Simulation summary

HSE06@PBE run on trigonal WMoS4 (P-3m1, trigonal) finished: calculated electronic band gap = 1.4 eV; vs observed: WMoS4 (alloy, P63/mmc): band gap = 1.4 eV (photoluminescence at ambient conditions)
HSE06@PBE run on GaN (P-6m2) finished: calculated electronic band gap = 2.6 eV; vs observed: GaN (wurtzite, P63mc): band gap = 3.4 eV (optical)